Calculated properties

Compound & Symmetry & Case & Method & Remark & Result & experimental value \\
\hline
BiS$_3$Sb & #12 & sheet, 1-layer & PBE+D3(BJ) & - & CBM depth below vacuum 5.06 eV & - \\
cubic aluminium arsenide & - & - & HSE06 & - & theoretical max. energy gap near E$_F$ 2.118 eV; theoretical HOMO-LUMO gap 2.118 eV & band gap 2.16 eV \\
Sb4SSe2Te3 & - & As substituting for Se (6-fold site) in a sheet, 1 in 4 & LDA & doubtful & work function φ 5.30 eV & - \\
Rh3Te4 & C2/m & - & GGA-PBE & - & average volume per atom 23.1 A^3/atom & - \\
HT-clinoenstatite magnesium metasilicate & - & (0 0 1) surface, d$_{slab}$ = 4.9 Å & GGA-PBEsol & - & surface energy per unit area 1.09 J/m^2 & - \\
germanium disulphide & #137 & sheet, 4 ML & PBE+D3(BJ) & - & cleaving energy 0.32 J/m^2 & - \\
L11 PtPd & R-3m & (11-20) surface, 7.0 Å film & r²SCAN & - & theoretical band-gap energy 0.00 eV & - \\
Sb2Ge3O9 & P63/m & - & r²SCAN+D3(BJ) & - & average electron effective mass 1.05 mₑ & - \\
ordered Si$_{1.5}$Ge$_{1.5}$N$_4$ & #6 & V$_{N}^{×}$ center (site 7 of 8), supercell of 28 atoms & GGA-PBE & - & theoretical max. energy gap near E$_F$ 1.136 eV; theoretical HOMO-LUMO gap 0.000 eV & - \\
orthorhombic perovskite yttrium orthoscandate & - & - & LDA & doubtful: it includes the strain energy of another functional's geometry & formation energy from the elements -3.94 eV atom⁻¹ & - \\
GePTe$_2$Ti & #160 & sheet, 3 ML & PBE+D3(BJ) & - & cleaving energy 0.60 J/m^2 & - \\
Ga3Al2P3As2 & Cm & Si substituting for As (next to 3 Al and 1 Ga), 1 in 6 & GGA-PBE & - & theoretical max. energy gap near E$_F$ 1.322 eV; theoretical HOMO-LUMO gap 0.000 eV & - \\
MgZnO2 & R3m & (11-20) surface, 6.5 Å film & PBEsol+D3 & doubtful: it includes the strain energy of another functional's geometry & surface energy per unit area 1.57 J/m^2 & - \\
ordered Na$_{0.5}$Li$_{0.5}$S & #12 & (0 1 0) surface, d$_{slab}$ = 9.2 Å & GGA-PBE & - & CBM depth below vacuum 3.51 eV & - \\
kyawthuite (bismuth antimonate) & - & Bi$_{Sb}^{×}$ center, pure-element reservoirs, 36-atom supercell & SevenNet-l3i5 (machine-learned potential) & - & ΔE$_f$ 2.48 eV & - \\
ordered SrZr$_{0.5}$Ti$_{0.5}$O$_3$ & #87 & V$_{O}^{×}$ center (site 2 of 2), pure-element reservoirs, 40-atom supercell & GGA-PBEsol & - & ΔE$_f$ 6.18 eV & - \\
N$_2$TaV & #44 & (1 0 0) surface, d$_{slab}$ = 4.3 Å & r²SCAN+rVV10 & - & DOS within ~0.2 eV of E$_F$ 0.956 states/eV per atom & - \\
Ge$_5$Si$_7$ & #8 & V$_{Si}^{×}$ center (site 5 of 7), supercell of 36 atoms & GGA-PBEsol & - & theoretical HOMO-LUMO gap 0.000 eV & - \\
NaBeAs & P63/mmc & (11-20) surface, 7.6 Å film & HSEsol & - & theoretical minimum direct band gap 2.268 eV & - \\
Ga8Te2Se5S & Pm & neutral S interstitial, 32-atom cell, from the pure elements & PET-MAD-S 1.6+D3(BJ) (machine-learned potential) & - & ΔE$_f$ 1.27 eV & - \\
ordered Sn$_{0.5}$Ge$_{0.5}$Se$_{0.5}$Te$_{0.5}$ & #8 & - & GGA-PBEsol & - & shortest interatomic contact 2.749 Å & - \\
SrCaTi2O6 & Fm-3m & - & AM05+U & doubtful: the cell and its end members may not have kept one structure & alloy formation enthalpy from the Pm$\bar{3}$m parent compounds SrTiO$_3$ and CaTiO$_3$ 2.152 meV per atom & - \\
Ru5Ir & P-6m2 & Ag substituting for Ru (site 2 of 3), 20% Ag & WC & doubtful: the average over energy may be far from the value at the Fermi level itself, and can even change the other way & DOS within ~0.4 eV of E$_F$ 0.921 states/eV per atom & - \\
ordered In$_{0.2}$Ga$_{0.8}$As & #44 & - & HSE06 & - & theoretical band-gap energy 0.70 eV & In0.2Ga0.8As (alloy, F-43m): band gap 1.13 eV (film, 300 K, direct, epitaxial single crystal on (100) GaAs, n = 1e17 to 1e18 cm-3, electroreflectance) \\